As measured, ZnBaTe2O7 (Ama2) has a = 5.55, b = 15.316, c = 7.31 Å (296 K, diffraction, on the paper's own axes). When ZnBaTe2O7 [Ama2, orthorhombic] (at 5 GPa) is calculated with r2SCAN, the lattice parameter a is 5.523 angstrom, the unit-cell parameter b is 14.82 angstrom, the lattice constant c is 7.242 angstrom, the crystallographic density D$_{x}$ is 6.386 g/cm³, the average distance from each atom to its closest neighbor is 1.977 angstrom and the shortest Ba–neighbor distance in the first coordination shell is 2.736 angstrom.
When GaAl2BP4 [Pmm2] is calculated with r2SCAN, the lattice parameter a is 3.676 angstrom, the unit-cell parameter b is 7.411 angstrom, the lattice constant c is 5.307 angstrom, the crystallographic density D$_{x}$ is 2.968 g/cm³ and the average distance from each atom to its closest neighbor is 2.184 angstrom.
When ordered In0.25Ga0.25Al0.5N [I-4, tetragonal] (-1.5% (001) biaxial strain) is calculated with r2SCAN, the lattice parameter a is 4.501 angstrom, the lattice constant c is 9.192 angstrom, the crystallographic density D$_{x}$ is 5.254 g/cm³, the average distance from each atom to its closest neighbor is 1.925 angstrom, the shortest N–neighbor distance in the first coordination shell is 1.883 angstrom and the largest N–ligand distance in the first coordination shell is 2.126 angstrom.
When GaBrI$_{2}$ [P$\bar{1}$] (pressurized to 2 GPa) is calculated with HSE06+D3, the lattice parameter a is 6.750 angstrom, the unit-cell parameter b is 7.124 angstrom, the lattice constant c is 7.550 angstrom, the crystallographic density D$_{x}$ is 4.873 g/cm³, the average distance from each atom to its closest neighbor is 2.414 angstrom and the shortest Br–neighbor distance in the first coordination shell is 2.284 angstrom.
We ran r2SCAN on LaPtSbO$_{6}$ [P312] (+0.8% (0001) biaxial strain) and found that its lattice parameter a is 5.316 angstrom, its lattice constant c is 5.161 angstrom, its crystallographic density D$_{x}$ is 7.253 g/cm³, its average distance from each atom to its closest neighbor is 2.055 angstrom, its shortest O–neighbor distance in the first coordination shell is 2.003 angstrom and its largest O–ligand distance in the first coordination shell is 2.021 angstrom.
When Sc$_{2}$S$_{2}$Se [Immm] (uniaxially strained by -1% along [001]) is calculated with r2SCAN, the lattice parameter a is 3.774 angstrom, the unit-cell parameter b is 5.128 angstrom, the lattice constant c is 11.74 angstrom, the crystallographic density D$_{x}$ is 3.405 g/cm³, the average distance from each atom to its closest neighbor is 2.591 angstrom and the shortest Sc–neighbor distance in the first coordination shell is 2.564 angstrom.
When CdHg$_{2}$Se$_{2}$Te [Cmc2$_{1}$] is calculated with r2SCAN, the lattice parameter a is 13.34 angstrom, the unit-cell parameter b is 7.709 angstrom, the lattice constant c is 7.303 angstrom, the crystallographic density D$_{x}$ is 7.067 g/cm³ and the average distance from each atom to its closest neighbor is 2.693 angstrom.
Measurements on unstrained FeCo2Ga (Fm-3m) find a = 5.737 Å (298 K). When FeCo$_{2}$Ga [Fm$\bar{3}$m] (uniaxially strained by -1.5% along [111]) is calculated with r2SCAN, the lattice parameter a is 5.655 angstrom, the crystallographic density D$_{x}$ is 8.945 g/cm³, the average distance from each atom to its closest neighbor is 2.418 angstrom, the shortest Fe–neighbor distance in the first coordination shell is 2.417 angstrom, the largest Fe–ligand distance in the first coordination shell is 2.459 angstrom and the average transverse strain is 0.308 %.